Within LDA, STe<sub>3</sub>Zn<sub>4</sub> (space group #25) is found to have a computed band gap of 0.74 eV. K4OBr2 (space group I4/mmm) was studied in r2SCAN, where its computed band gap equals 1.39 eV. Within HSE06, Al<sub>2</sub>HfTi (space group #123) (+3% [001]/[110] shear strain) is found to have a computed band gap of 0.00 eV. Hf<sub>3</sub>O<sub>8</sub>Sn (space group #3) was studied in GW (G₀W₀@HSE06), where its computed band gap equals 6.18 eV. Within PBEsol, IrNi<sub>3</sub>Zr<sub>2</sub> (space group #166) is found to have a computed band gap of 0.00 eV. Al<sub>3</sub>MgZn<sub>2</sub> (space group #10) was studied in PBEsol, where its computed band gap equals 0.00 eV. chalcopyrite magnesium silicon arsenide (space group #122) (+1.6% (100) biaxial strain) was studied in GLLB-SC, where its computed band gap equals 2.36 eV. Experiment gives unstrained MgSiAs2 (I-42d) an optical gap of 1.83 eV (at an unstated temperature). Within TPSSh, zinc blende ZnS is found to have a computed band gap of 3.07 eV. As measured, ZnS (F-43m) has a band gap of 3.8 eV (zincblende, direct). S<sub>2</sub>Se<sub>2</sub>Te<sub>3</sub>Zn<sub>7</sub> (space group #160) was studied in HSE06, where its computed band gap equals 1.27 eV. La2Co4B2SiGe (space group Amm2) was studied in SOGGA, where its computed band gap equals 0.00 eV. SSeTlY (space group #187) ([0001] axis strained uniaxially by -3.6%) was studied in WC, where its computed band gap equals 0.96 eV. Within r2SCAN, AgCdGaTe<sub>3</sub> (space group #1) is found to have a computed band gap of 0.28 eV. Au<sub>4</sub>Ba<sub>2</sub>Cd<sub>2</sub>CuZn (space group #21) was studied in HSE06, where its computed band gap equals 0.00 eV. In<sub>2</sub>LaRh (space group #63) was studied in HSE06, where its computed band gap equals 0.00 eV. Within HSE06, PdPtS<sub>2</sub> (space group #47) is found to have a computed band gap of 1.01 eV. Within r²SCANh, FrNa2AsS4 (space group I-42m) (+2.25% biaxial strain in the (100) plane, other dimensions held) is found to have a computed band gap of 3.20 eV.